Simulation summary

According to DFT (PBEsol), In4PSb3 (P3m1) (+1.6% biaxial strain in the (0001) plane, other dimensions held) has a calculated energy gap of 0.00 eV.
As measured, unstrained K2PdCl4 (P4/mmm) has a volume of 28.77 Å³/atom (diffraction). According to DFT (PBEsol), K2PdCl4 (P4/mmm) (+1.5% biaxial strain in the (001) plane) has a mean atomic volume of 29.1 Å^3/atom.
According to DFT-LDA, Al2BaSi2 (Pnma) (-2.25% (001) biaxial strain) has a DOS within ~0.4 eV of EF of 0.158 states/eV per atom.
According to PET-MAD-S 1.6 (machine-learned potential), ordered Sn0.25Ge0.75 (R3m) (-1% (11-20) biaxial strain) has a mean atomic volume of 25.8 Å^3/atom.
At the PBE+D3(BJ) level, AgSbCl4 (C2/m) (+2% biaxial strain in the (100) plane) shows a d_max from Cl to its first coordination shell of 2.963 angstrom and a strain along the (100) plane normal of -2.062 %.
According to DFT (PBEsol), Zr2HfN3 (P-3m1) (in the HfTi2N3 lattice) has a calculated energy gap of 0.00 eV.
At the r2SCAN0 level, Al6P3AsSb2 (Pm) (in the Ga6P3AsSb2 lattice) shows a calculated energy gap of 2.18 eV.
According to DFT (PBE), polar orthorhombic ZrO2 (-3.6% (100) biaxial strain, out-of-plane dimension fixed) has an energy difference ΔE with respect to the unstrained lattice of 44.50 meV/atom and a direction-averaged in-plane stress σip (positive for tension) of -17.12 GPa.
According to GFN1-xTB (tight binding), a two-dimensional (2D) nanosheet of MoW2S6 (uniaxial strain εyy = +0.8%, y in-plane and ⊥ shortest lattice vector) has an energy difference ΔE with respect to the unstrained lattice of 0.592 meV/atom and a σ2D (uniaxial, tensile positive) of 0.774 N/m.
At the rev-vdW-DF2 level, PdRuCo8 (P2/m) (-2% biaxial strain in the (010) plane) shows a DOS within ~0.2 eV of EF of 1.342 states/eV per atom, a spin polarisation in the vicinity of the Fermi level of -31.14 % and a largest on-site spin moment of 1.641 μB.
According to DFT (PBEsol), Pb2Sn2CGe3 (R3m) has a DOS within ~0.2 eV of EF of 0.190 states/eV per atom.
According to r2SCAN+rVV10, NiPtGeSi (P4mm) has a DOS within ~0.2 eV of EF of 0.263 states/eV per atom.
At the DFT (PBEsol) level, NbHfCaNaO6 (F-43m) shows a formation energy from the elements of -2.95 eV/atom.
As measured, Ge2Sb2SeTe4 (alloy, R-3m) has a band gap of 0.59 eV (film, FTIR reflectance and ellipsometry). At the DFT (PBEsol) level, Ge2Sb2SeTe4 (Cm) (-4.5% (010) biaxial strain) shows a calculated energy gap of 0.00 eV.
At the r2SCAN meta-GGA level, Hf3Nb3C4 (P3m1) (at 4 GPa) shows a lattice parameter a of 3.191 angstrom, a unit cell dimension c of 15.70 angstrom, a calculated density of 10.34 g/cc, a ⟨dNN⟩ of 2.197 angstrom, a minimum first-shell coordination distance d_min of Nb of 2.159 angstrom and a d_max from Nb to its first coordination shell of 2.163 angstrom.
According to DFT (PBEsol), ordered In0.5Al0.5N (P3m1) (remark: doubtful) has a mean clamped-ion dielectric constant of 6.688 and a directionally averaged long-wavelength refractive index of 2.586.
According to AM05, wurtzite AlN (P63mc) (-2.4% biaxial strain in the (0001) plane) has an energy difference ΔE with respect to the unstrained lattice of 17.99 meV/atom and a direction-averaged in-plane stress σip (positive for tension) of -11.89 GPa.
According to DFT (PBE), a two-dimensional (2D) nanosheet of VS2 has a valence band maximum below the vacuum level of 5.94 eV.
At the PBE+D3(BJ) level, InS (C2/m) shows a bulk elastic modulus of 38 GPa.
According to DFT-LDA, orthorhombic ZnGeN2 (Pna21) has a formation energy from the elements of -0.68 eV/atom.
At the revPBE+D3 level, cuprite Cu2O (+1.2% (111) biaxial strain) shows a lowest zone-center optical phonon frequency (negative if imaginary) of 55.34 cm⁻¹.
According to DFT (PBEsol), In2GaAlN4 (P3m1) has an effective mass of electrons of 0.09 m_0.
At the LAK level, ZrAl2O5 (Cmcm) (+3% (001) biaxial strain, out-of-plane dimension fixed) shows a calculated energy gap of 5.29 eV.
According to DFT (PBEsol), ordered Ge0.5Si2.5N4 (I-4) (+1.6% (001) biaxial strain, out-of-plane dimension fixed) has a calculated Eg^dir of 3.531 eV.
At the GFN1-xTB (tight binding) level, In5BN6 (Cm) (remark: without LO-TO splitting) shows a maximum zone-center phonon frequency (no LO-TO splitting) of 925 cm⁻¹.
According to MACE-MPA-0 (machine-learned potential), Cd2Pt (Fm-3m) has a longitudinal sound speed in the polycrystalline material of 3.028 km s⁻¹, a vt (polycrystal) of 1.168 km s⁻¹ and a Debye temperature derived from elastic moduli of 140.1 K.
At the RPBE level, a two-dimensional (2D) nanosheet of GeBi2Se2Te2 (remark: doubtful) shows an EA of 4.56 eV.
At the DFT (PBEsol) level, SnVN2 (R-3m) shows a DOS within ~0.2 eV of EF of 0.362 states/eV per atom and a Fermi velocity averaged over the Fermi surface of 4.620 10⁵ m/s.
At the r2SCAN meta-GGA level, InGa5P6 (P3m1) (+3.6% shear strain between [1-100] and [11-20]) shows a ⟨dNN⟩ of 2.375 angstrom, a minimum first-shell coordination distance d_min of In of 2.470 angstrom and a d_max from In to its first coordination shell of 2.552 angstrom.
In experiments on InAg3 (alloy, P63/mmc), the Young's modulus is 82.3 GPa (303 K, nanoindentation). According to PET-MAD-S 1.6 (machine-learned potential), α′-InAg3 has a Hill shear modulus of 20.78 GPa, a Hill-averaged Young's modulus of 56.95 GPa, a C11 of 88.17 GPa, a C12 of 65.52 GPa and a C44 of 31.18 GPa.
According to PET-OMat-S (machine-learned potential), Ni2CoTeO6 (R3) (+3% (0001) biaxial strain) has a mean atomic volume of 11.2 Å^3/atom.
When unstrained ZnSe (zinc blende, F-43m) is measured, the highest zone-centre phonon is 205 cm⁻¹ (powder, 300 K, Raman scattering). At the Stillinger-Weber (force field) level, ZnSe (P63mc) (on the lattice of ZnS) (remark: without LO-TO splitting) shows a maximum zone-center phonon frequency (no LO-TO splitting) of 383 cm⁻¹.